tetragonal Sn4ZnSe5 (#79)
functional: PET-OMat-S (machine-learned potential)
remark: without LO-TO splitting
highest phonon wavenumber at q = 0 (without LO–TO splitting): 156 1/cm

rhombohedral indium(III) fluoride (#167), -3% biaxial strain in the (0001) plane, other dimensions held
functional: DFT-PBEsol
effective mass of electrons: 0.49 m_e

tetragonal AgNi2AlTe4 (#121), on the lattice of AgZn2AlTe4
functional: DFT-HSE06
computed band gap Eg: 0.00 eV

hexagonal Mg2NiAl (#194), +1.5% uniaxial strain along [1-100], other dimensions held
functional: MS-PBEl
mean density of states in a window of roughly ±0.2 eV centred on EF: 0.351 states/eV per atom

cubic Hf3NbRh12 (#229), at 2 GPa
functional: DFT-r2SCAN
mean density of states in a window of roughly ±0.4 eV centred on EF: 0.754 states/eV per atom

ScHf2Cr9 (R-3m)
functional: DFT-r2SCAN
V/N: 14.0 Å^3/atom

triclinic C4H5BrClN3 (#2)
functional: HSE06+D3
effective mass of electrons: 3.52 m_e

orthorhombic La2NiLiGe4 (#38)
functional: SevenNet-0 (machine-learned potential)
V/N: 20.2 Å^3/atom

HfO2 (P42/nmc)
functional: rev-vdW-DF2
V/N: 10.9 Å^3/atom
measured: HfO2 (P21/c): volume 11.53 Å³/atom (diffraction)

trigonal lanthanum lutetium oxide (#156)
functional: MACE-MPA-0 (machine-learned potential)
V/N: 14.7 Å^3/atom

trigonal Hf3Pt2NiGe3 (#156)
functional: PET-OMat-S+D3(BJ) (machine-learned potential)
V/N: 18.2 Å^3/atom

TiMnIrNi (P42/mmc)
functional: DFT-r2SCAN
elastic stiffness coefficient c13: 172.7 GPa
elastic stiffness coefficient c33: 286.8 GPa
elastic stiffness coefficient c44: 112.7 GPa
maximum local spin moment: 3.716 μB
Poisson's ratio (Hill): 0.307
polycrystalline longitudinal elastic wave velocity vl: 5.373 km s⁻¹

orthorhombic Fe3Cd2B2 (#65)
functional: MACE-MPA-0 (machine-learned potential)
V/N: 12.2 Å^3/atom

Rh5Co7 (P3m1)
functional: MACE-MPA-0 (machine-learned potential)
remark: without LO-TO splitting
highest phonon wavenumber at q = 0 (without LO–TO splitting): 257 1/cm

VCoGe (F-43m)
functional: PBEsol+DMFT
largest lasting magnetic moment of any d shell in the paramagnetic regime: 0.033 μB
largest instantaneous d-shell magnetic moment: 1.847 μB

monoclinic Sn6S5 (#12), on the lattice of Pb6S5
functional: DFT-PBEsol
mean density of states in a window of roughly ±0.4 eV centred on EF: 0.340 states/eV per atom